First-principles data

According to PBE, La3LuO6 (space group Pm) has a cell volume per atom of 16 Å3/atom.

According to rVV10, MnBr2 (manganese bromide) (space group C2/m, No. 12) has a cell volume per atom of 27 Å3/atom.

At the vdW-DF-C09 level, InNbP2Br2 (space group P2/m, No. 10) shows a cell volume per atom of 24 Å3/atom.

At the PET-OMat-S (machine-learned potential) level, AgAlTe2 (silver aluminium telluride) (space group Pm, No. 6) (+1.5% uniaxial strain along [100]) shows a cell volume per atom of 29 Å3/atom. As measured, unstrained AgAlTe2 (I-42d) has a volume of 29.31 Å³/atom (diffraction).

At the PET-MAD-S 1.6 (machine-learned potential) level, Si7C (space group P-43m) shows a cell volume per atom of 17 Å3/atom.

According to r2SCAN+rVV10, Zr8C3N5 (space group C2/m, No. 12) (C2/m order with 54% unlike pairs) has a cell volume per atom of 12 Å3/atom.

At the PET-OMAD-S (machine-learned potential) level, CsCuBr3 (cesium copper tribromide) (space group C2221, No. 20) (-1% biaxial strain in the (010) plane) shows a cell volume per atom of 29 Å3/atom. Measurements on unstrained CsCuBr3 (C2221) find a volume of 30.98 Å³/atom (diffraction).

At the MEAM (force field) level, Co (cobalt) (space group Fm-3m, No. 225) shows a cell volume per atom of 11 Å3/atom. Experimentally, Co (Fm-3m) has a volume of 11.13 Å³/atom (291 K, diffraction).

At the PBE level, TiNiCoAl (space group P4mm, No. 99) shows a cell volume per atom of 13 Å3/atom.

According to PBE, NiAs-type PtSb (space group P63/mmc) (+1% biaxial strain in the (0001) plane) has a cell volume per atom of 22 Å3/atom. When unstrained PtSb (P63/mmc) is measured, the volume is 20.20 Å³/atom (diffraction).

According to PET-MAD-S 1.6+D3(BJ) (machine-learned potential), BiSbSeTe2 (space group Cm, No. 8) has a cell volume per atom of 32 Å3/atom.

According to PET-OMat-S (machine-learned potential), Fe2RhCo (space group Cmcm, No. 63) has a cell volume per atom of 13 Å3/atom.

At the PBE level, tetragonal rutile-type stannic oxide shows a cell volume per atom of 13 Å3/atom. In the lab, SnO2 (P42/mnm) shows a volume of 11.97 Å³/atom (diffraction).

At the PET-OMat-S (machine-learned potential) level, RuCo6Ni (space group Pm, No. 6) shows a cell volume per atom of 11 Å3/atom.

At the PBE level, Ba2Ti2Co2As4O (space group I4/mmm, No. 139) (-1.2% biaxial strain in the (001) plane) shows a cell volume per atom of 20 Å3/atom.

According to PBE+D3, CsCl-type CaHg (space group Pm-3m, No. 221) has a cell volume per atom of 26 Å3/atom.